Simulation summary

Al2OY4 (space group I4/mmm) was studied in r2SCAN, where its volume equals 24.1 Å³ per atom.
Bi6IO12 (space group R-3) was studied in r²SCAN+rVV10, where its volume equals 15.6 Å³ per atom.
Ag2OZr4 (space group Fd-3m) was studied in r2SCAN, where its volume equals 18.1 Å³ per atom.
Cu6O8Sn (space group Fm-3m) was studied in r²SCAN+U, where its volume equals 12.8 Å³ per atom.
Within r2SCAN, O15Pb5Ti3Zr2 (space group Cm) is found to have a volume of 13.6 Å³ per atom.
Within r2SCAN, AsSc3Se2 (space group C2/c) is found to have a volume of 20.4 Å³ per atom.
BaCd2O3 (space group Immm) was studied in r2SCAN, where its volume equals 16.0 Å³ per atom.
La5Ir2 (space group C2/c) was studied in r2SCAN, where its volume equals 30.6 Å³ per atom.
Measurements on ZrPdSb (Pnma) find a volume of 19.17 Å³/atom (diffraction). ZrPdSb (space group Pnma) was studied in r2SCAN, where its volume equals 19.7 Å³ per atom.
InNb4Ti (space group Cmmm) was studied in r2SCAN, where its volume equals 18.2 Å³ per atom.
Cu2CdO4 (space group I41/a) was studied in r²SCAN+rVV10, where its volume equals 10.5 Å³ per atom.
Within r2SCAN, In2OY4 (space group I4/mmm) is found to have a volume of 25.2 Å³ per atom.
O3TiTl2 (space group Pnma) was studied in r2SCAN, where its volume equals 19.3 Å³ per atom.
Within r2SCAN, Cu4YZn8 (space group I4/mmm) is found to have a volume of 14.2 Å³ per atom.
Within r²SCAN0, BaO4Y2 (space group Pnma) is found to have a volume of 15.4 Å³ per atom.
Sc2BiSe (space group R-3m) was studied in r²SCAN+rVV10, where its volume equals 23.2 Å³ per atom.
Within r2SCAN, La2NiZn (space group P2_1/m) is found to have a volume of 25.4 Å³ per atom.
Within r2SCAN, MnSn4 (space group I4/mmm) is found to have a volume of 25.6 Å³ per atom.
Within r2SCAN, Ba2O5Sc2 (space group Pbam) is found to have a volume of 15.6 Å³ per atom.
As measured, CaAgAs (P-62m) has a volume of 21.32 Å³/atom (diffraction). Within r2SCAN, CaAgAs (space group P-62m) is found to have a volume of 21.3 Å³ per atom.
MgP4Si2Zn (space group I-4) was studied in HSEsol, where its volume equals 19.6 Å³ per atom.
In the lab, CoLa2O4 (Cmce) shows a volume of 13.50 Å³/atom (diffraction). orthorhombic CoLa2O4 was studied in r²SCAN+U, where its volume equals 13.9 Å³ per atom.
Within r²SCAN+U+rVV10, HfVCl6 (space group P-31c) is found to have a volume of 24.5 Å³ per atom.
AsGaSZn (space group R3m) was studied in r²SCAN+rVV10, where its volume equals 21.0 Å³ per atom.
TaRuP (space group Pnma) was studied in r2SCAN, where its volume equals 13.9 Å³ per atom.
HoCo2Ge2 (space group I4/mmm) was studied in r2SCAN, where its volume equals 15.6 Å³ per atom.
ZrNbRh6 (space group P63/mmc) was studied in r2SCAN, where its volume equals 14.8 Å³ per atom.
Within r2SCAN, CTaV2 (space group Cmcm) is found to have a volume of 12.6 Å³ per atom.
As2Mg4PRb (space group P4/mmm) was studied in r²SCAN+rVV10, where its volume equals 25.0 Å³ per atom.
Zn2GeSe4 (space group I-4) was studied in HSE06, where its volume equals 24.2 Å³ per atom.
Within r²SCAN+rVV10, AgAlHg2Te4 (space group I-42m) is found to have a volume of 32.5 Å³ per atom.
O3Os (space group Fd-3m) was studied in r2SCAN, where its volume equals 16.0 Å³ per atom.